DFT results

fluorite titania (Fm-3m) by PET-OMat-S+D3(BJ) (machine-learned potential) → volume per atom 9.3 Å3/atom; vs experiment: TiO2 (P42/mnm): volume 10.38 Å³/atom (diffraction)
calcium zirconium oxide (CaZrO3) (R-3) by vdW-DF-cx (remark: doubtful: it includes the strain energy of another functional's geometry) → formation enthalpy -3.54 eV/atom; vs experiment: CaZrO3 (Pnma): formation enthalpy -1766.9 kJ/mol, or -3.6625 eV/atom (298 K)
PdLi2O2 (Immm), +1% isotropic strain within the (100) plane by RPBE → volume per atom 11.3 Å3/atom; vs experiment: unstrained PdLi2O2 (Immm): volume 10.41 Å³/atom (diffraction)
Sn2Cu2Ag3Pd (Pm), +1% isotropic strain within the (100) plane by GGA-PBEsol → electronic density of states near the Fermi level (within about 0.2 eV) 0.323 states/eV per atom, strain energy per atom 1.434 meV atom⁻¹, mean in-plane stress (negative in compression) 1.466 GPa